## Al3PAs2 [I-4m2], -2.25% uniaxial strain along [100]
r2SCAN results
remark: without LO-TO splitting
top zone-centre optical mode: 443 cm-1

## BaFCl [No. 216]
LDA results
remark: without LO-TO splitting
top zone-centre optical mode: 219 cm-1

## ordered AlP₀.₈As₀.₂ [No. 160]
GFN1-xTB (tight binding) results
remark: without LO-TO splitting
top zone-centre optical mode: 428 cm-1

## CaBiS2F [P4/nmm], on the lattice of SrBiS2F
PBE+D3(BJ) results
remark: without LO-TO splitting
top zone-centre optical mode: 368 cm-1

## ZrSnS4 [P2/m], at 0.5 GPa
PBE+D3(BJ) results
remark: without LO-TO splitting
top zone-centre optical mode: 330 cm-1

## ordered W₀.₂₅Mo₀.₇₅ [No. 10]
PBEsol results
remark: without LO-TO splitting
top zone-centre optical mode: 265 cm-1

## Ti₃InN₄ [No. 221]
GFN1-xTB (tight binding) results
remark: without LO-TO splitting
top zone-centre optical mode: 727 cm-1

## BN (boron nitride) [No. 216], ε_biax = +2% in the (001) plane
CHGNet 0.3.0 (machine-learned potential) results
remark: without LO-TO splitting
top zone-centre optical mode: 855 cm-1
expt.: unstrained BN (zinc blende, F-43m): highest zone-centre phonon = 1055 cm⁻¹ (UV Raman)

## FeGe₂Te₂Se [No. 1]
PET-OMat-S (machine-learned potential) results
remark: not the ground state; without LO-TO splitting
top zone-centre optical mode: 185 cm-1

## HfMoCN [No. 156]
PBEsol results
remark: without LO-TO splitting
top zone-centre optical mode: 630 cm-1

## CaCNi₃ [No. 221]
MACE-MPA-0 (machine-learned potential) results
remark: without LO-TO splitting
top zone-centre optical mode: 410 cm-1

## ordered AlP₀.₅As₀.₅ [No. 160]
PBEsol results
remark: without LO-TO splitting
top zone-centre optical mode: 416 cm-1

## ordered GaP₀.₅As₀.₅ [No. 156]
PET-OMAD-S+D3(BJ) (machine-learned potential) results
remark: without LO-TO splitting
top zone-centre optical mode: 353 cm-1

## Sr₂TiMnO₆ [No. 123]
CHGNet 0.3.0 (machine-learned potential) results
remark: not the ground state; without LO-TO splitting
top zone-centre optical mode: 592 cm-1

## ordered Cd₀.₅Hg₀.₅S [No. 160]
Stillinger-Weber (force field) results
remark: without LO-TO splitting
top zone-centre optical mode: 370 cm-1

## ordered In₀.₅Ga₀.₅S, sheet, biaxial strain ε∥ = +1%
PBE results
remark: without LO-TO splitting
top zone-centre optical mode: 313 cm-1

## ordered Cd₀.₅Zn₀.₅WO₄ [No. 3]
PET-OMAD-S (machine-learned potential) results
remark: without LO-TO splitting
top zone-centre optical mode: 871 cm-1

## CaMgNH [I-4m2]
PET-MAD-S 1.6 (machine-learned potential) results
remark: without LO-TO splitting
top zone-centre optical mode: 1039 cm-1

## ZrBeSi [No. 194]
PBEsol results
remark: without LO-TO splitting
top zone-centre optical mode: 676 cm-1

## Si₂CO₆ [No. 5]
SevenNet-l3i5 (machine-learned potential) results
remark: without LO-TO splitting
top zone-centre optical mode: 1149 cm-1

## Ag₂Cd [No. 139], ε_biax = +0.75% in the (001) plane
PBEsol results
remark: without LO-TO splitting
top zone-centre optical mode: 137 cm-1

## Zr4TiO10 [Immm]
SevenNet-l3i5 (machine-learned potential) results
remark: without LO-TO splitting
top zone-centre optical mode: 644 cm-1

## BaSnN₃ [No. 221], at a pressure of 1.5 GPa
PBE results
remark: without LO-TO splitting
top zone-centre optical mode: 624 cm-1

## ordered Ge₀.₃₇₅Si₀.₆₂₅ [No. 35], -0.8% [010] uniaxial strain
r2SCAN results
remark: without LO-TO splitting
top zone-centre optical mode: 492 cm-1